Simulation summary

- PbS (space group P63mc): rev-vdW-DF2 (remark: without LO-TO splitting) highest phonon wavenumber at q = 0 (without LO–TO splitting) 238 cm^-1; vs experiment: PbS (Fm-3m): highest zone-centre phonon 65.04 cm⁻¹ (300 K, zone-centre TO phonon)
- rhombohedral intermetallic CoPd (space group #166): r2SCAN net spin moment 1.1 μB per atom; vs experiment: CoPd (alloy, Fm-3m): saturation moment per atom 1.165 μB (magnetic induction)
- trigonal cadmium mercury sulfide (Cd5HgS6) (space group #156): LAK calculated bandgap energy 1.4 eV
- NaCl-type GdN: HSE06 calculated bandgap energy 0.0 eV; vs experiment: GdN (Fm-3m): band gap 0.95 eV (film, 95 nm, optical absorption)
- beta-Ag2HgI4: revPBE+D3(BJ) ΔHf -0.5 eV/atom
- cubic magnesium copper oxide (MgCu3O4) (space group #215), P = 16 GPa: vdW-DF-cx density of states N(E) averaged over approximately EF ± 0.2 eV 1.026 states/eV per atom, highest spin magnetic moment among all atomic sites 0.000 μ_B
- rhombohedral zirconium tungsten silicide (Zr4WSi5) (space group #166): PBE (remark: doubtful) density of states N(E) averaged over approximately EF ± 0.2 eV 0.358 states/eV per atom
- tetragonal ordered Mg0.5Zn0.5Te (space group #115): PBE effective mass of electrons 0.13 m₀
- Cs4SnS4 (space group P-43m), +3.6% biaxial strain in the (001) plane, other dimensions held: PET-OMat-S (machine-learned potential) strain energy 6.300 meV atom⁻¹, ⟨σ∥⟩ (tension positive) 0.574 GPa
- Ba2BiTaO6 (space group R-3), +2% biaxial strain in the (0001) plane: PBE lattice parameter a 6.277 Å, lattice parameter c 14.61 Å, ρ 7.599 g/cc, average nearest-neighbor distance ⟨dNN⟩ 2.218 Å, shortest center-to-vertex distance in the Ta coordination polyhedron 2.024 Å, largest Ta–ligand distance in the first coordination shell 2.024 Å
- tetragonal intermetallic ThPb2 (space group #129): PET-OMat-S (machine-learned potential) (remark: without LO-TO splitting) highest phonon wavenumber at q = 0 (without LO–TO splitting) 110 cm^-1
- tetragonal magnesium gallium vanadium phosphide (Mg2GaVP4) (space group #82), (100) biaxial strain, ε = -1%: PBEsol wavenumber of the lowest-lying optical phonon at the Brillouin zone centre (negative if imaginary) 76.02 cm^-1